Q: What does PBEsol give for tetragonal MgZnO2 (magnesium zinc oxide) (space group P-4m2, tetragonal) (remark: without LO-TO splitting)?
A: The highest optical phonon frequency at Γ is 537 1/cm.

Q: What does PBEsol give for Ru2PdAl3 (space group Cmmm) (remark: without LO-TO splitting)?
A: The highest optical phonon frequency at Γ is 356 1/cm.

Q: What does PBEsol give for InGa5PSb5 (space group Pmm2) (remark: without LO-TO splitting)?
A: The highest optical phonon frequency at Γ is 300 1/cm.

Q: What does r2SCAN give for GaAl2NP2 (space group Imm2) (at 4.5 GPa) (remark: without LO-TO splitting)?
A: The highest optical phonon frequency at Γ is 738 1/cm.

Q: What does r2SCAN+D3(BJ) give for ScIn3AlN5 (space group R3m) (remark: without LO-TO splitting)?
A: The highest optical phonon frequency at Γ is 754 1/cm.

Q: What does r2SCAN give for CdCrF6 (space group R-3) (remark: without LO-TO splitting)?
A: The highest optical phonon frequency at Γ is 631 1/cm.

Task: estimate the r2SCAN+D3(BJ) result for trigonal ZrNb2MoS8 (zirconium niobium molybdenum sulfide) (space group P3m1, trigonal) (remark: without LO-TO splitting).
Answer: highest optical phonon frequency at Γ 433 1/cm

Q: What does HSE06 give for tetragonal Zr2Pt2AlSb (zirconium platinum aluminum antimonide) (space group I-42d, tetragonal) (in the Zr2Ni2AlSb lattice) (remark: without LO-TO splitting)?
A: The highest optical phonon frequency at Γ is 374 1/cm.

Q: What does PET-OMat-S (machine-learned potential) give for rhombohedral CdHg2ZnTe4 (cadmium mercury zinc telluride) (space group R3m, rhombohedral) (remark: without LO-TO splitting)?
A: The highest optical phonon frequency at Γ is 167 1/cm.

Q: What does PET-MAD-S 1.6+D3(BJ) (machine-learned potential) give for rhombohedral RbNa4AuP2 (rubidium sodium gold phosphide) (space group R-3m, rhombohedral) (remark: without LO-TO splitting)?
A: The highest optical phonon frequency at Γ is 307 1/cm.

Task: estimate the r2SCAN result for rhombohedral Hg5Se2Te3 (space group R3m, rhombohedral) (uniaxial strain ε = -0.75% along [1-100]) (remark: without LO-TO splitting).
Answer: highest optical phonon frequency at Γ 167 1/cm

Q: What does PBEsol give for tetragonal CuLaBN (space group P4/nmm, tetragonal) (remark: without LO-TO splitting)?
A: The highest optical phonon frequency at Γ is 1069 1/cm.

Task: estimate the LDA result for trigonal Sn3Ge8Si (space group P3m1, trigonal) (remark: without LO-TO splitting).
Answer: highest optical phonon frequency at Γ 364 1/cm

Task: estimate the r2SCAN result for trigonal MgTlBiCl6 (magnesium thallium bismuth chloride) (space group P312, trigonal) (+2.4% biaxial strain parallel to (11-20), zero out-of-plane strain) (remark: without LO-TO splitting).
Answer: highest optical phonon frequency at Γ 260 1/cm

Q: What does PBEsol give for Si11C (space group P3m1) (remark: without LO-TO splitting)?
A: The highest optical phonon frequency at Γ is 708 1/cm.

Q: What does r2SCAN+D3(BJ) give for O1-NiO2 (shear strain of +3% between the [11-20] and [0001] directions) (remark: without LO-TO splitting)?
A: The highest optical phonon frequency at Γ is 682 1/cm.

Q: What does r2SCAN+D3(BJ) give for hexagonal HfTe2 (hafnium telluride) (space group P63mc, hexagonal) (under 4.5 GPa) (remark: without LO-TO splitting)?
A: The highest optical phonon frequency at Γ is 203 1/cm.

Q: What does HSE06 give for C40 VSi2 (space group P6222) (remark: without LO-TO splitting)?
A: The highest optical phonon frequency at Γ is 449 1/cm.

Task: estimate the PET-OMat-S (machine-learned potential) result for orthorhombic TaScN2O (space group Pmc21, orthorhombic) (remark: without LO-TO splitting).
Answer: highest optical phonon frequency at Γ 924 1/cm

Task: estimate the PBEsol result for trigonal GaSnSb (gallium tin antimonide) (space group P-3m1, trigonal) (remark: without LO-TO splitting).
Answer: highest optical phonon frequency at Γ 238 1/cm

Task: estimate the PBEsol result for cubic Ba2HfTaO6 (barium hafnium tantalum oxide) (space group Fm-3m, cubic) (remark: without LO-TO splitting).
Answer: highest optical phonon frequency at Γ 777 1/cm

Q: What does SevenNet-0 (machine-learned potential) give for tetragonal intermetallic Y5In (space group P4/mmm, tetragonal) (remark: without LO-TO splitting)?
A: The highest optical phonon frequency at Γ is 116 1/cm.

Q: What does r2SCAN+D3(BJ) give for trigonal NbSn3S8 (niobium tin sulfide) (space group P-3m1, trigonal) (under 0.5 GPa) (remark: without LO-TO splitting)?
A: The highest optical phonon frequency at Γ is 344 1/cm.

Task: estimate the r2SCAN result for orthorhombic intermetallic ZrIrCu (space group Cmcm, orthorhombic) (under 10 GPa) (remark: without LO-TO splitting).
Answer: highest optical phonon frequency at Γ 252 1/cm

Q: What does LDA give for monoclinic Mg2C3 (magnesium carbide) (space group C2/m, monoclinic) (uniaxial strain ε = +3.6% along [001]) (remark: without LO-TO splitting)?
A: The highest optical phonon frequency at Γ is 1748 1/cm.

Experiment gives unstrained TaP (I41md) a highest zone-centre phonon of 411 cm⁻¹ (single crystal, Raman at room temperature).
Task: estimate the SG4 result for tetragonal TaP (tantalum phosphide) (space group I41md, tetragonal) (uniaxial strain ε = -2.4% along [110]) (remark: without LO-TO splitting).
Answer: highest optical phonon frequency at Γ 415 1/cm

Task: estimate the HSE06 result for Cu3Au-type Pt3Ni (remark: doubtful; without LO-TO splitting).
Answer: highest optical phonon frequency at Γ 201 1/cm

Q: What does PET-OMAD-S (machine-learned potential) give for monoclinic intermetallic NbTaAl6 (space group C2/m, monoclinic) (remark: without LO-TO splitting)?
A: The highest optical phonon frequency at Γ is 340 1/cm.

Q: What does HISS give for PtZnC4N4 (space group P42/mcm) (remark: without LO-TO splitting)?
A: The highest optical phonon frequency at Γ is 2407 1/cm.

Task: estimate the PBEsol result for monoclinic Cs4SeS5 (space group Cm, monoclinic) (remark: without LO-TO splitting).
Answer: highest optical phonon frequency at Γ 453 1/cm

Q: What does BLYP give for NaRuF6 (space group R-3) (remark: without LO-TO splitting)?
A: The highest optical phonon frequency at Γ is 621 1/cm.

Task: estimate the PBEsol result for tetragonal Sr2CdO3 (strontium cadmium oxide) (space group I4/mmm, tetragonal) (under 4 GPa) (remark: without LO-TO splitting).
Answer: highest optical phonon frequency at Γ 498 1/cm